Calculations on TaNbAsP (Imm2) (+1.6% biaxial strain parallel to (001)) with DFT (PBE) yield a lattice constant a of 3.444 Å, a lattice constant b of 3.471 Å, a lattice constant c of 11.44 Å, a density of 9.221 g/cm³, a mean distance to the nearest neighbour of 2.579 Å and a shortest distance from Ta to its first shell of neighbours of 2.543 Å. With r2SCAN meta-GGA, we obtain for SrV2P4O14 (P-1) a largest spin moment on one atom of 1.862 μB. With EAM (force field), we obtain for β-Ti3Au (Pm-3n) (+1% biaxial strain parallel to (001)) a volume of 18.7 Å³/atom. Experiment gives unstrained Ti3Au (Pm-3n) a volume of 16.54 Å³/atom (diffraction). With DFT (PBE), we obtain for spinel CdAl2O4 (Fd-3m) a Poisson's ratio (Hill average) of 0.327, a longitudinal speed of sound in a polycrystal of 7.261 km/s, a transverse speed of sound in a polycrystal of 3.684 km/s and an elastic Debye temperature of 554.9 K. Calculations on CrZn2Te3 (Imm2) with DFT (PBE) yield a lattice constant a of 4.330 Å, a lattice constant b of 13.21 Å, a lattice constant c of 6.269 Å, a density of 5.239 g/cm³, a mean distance to the nearest neighbour of 2.678 Å and a shortest distance from Te to its first shell of neighbours of 2.674 Å. Calculations on L10 PtZn (P4/mmm) (-1.2% biaxial strain parallel to (001)) with DFT (PBE) yield a volume of 14.5 Å³/atom. In the lab, unstrained PtZn (P4/mmm) shows a volume of 14.40 Å³/atom (diffraction). Calculations on 4H-SiC (P63mc) (at 10 GPa) with PET-MAD-S 1.6 (machine-learned potential) yield a lowest optical phonon at the zone centre (negative if imaginary) of 191.7 cm⁻¹. Calculations on GaAl4P5 (Imm2) (under uniaxial strain of -1% in the [010] direction) with LAK (remark: doubtful) yield a mean electron effective mass of 0.36 m_e.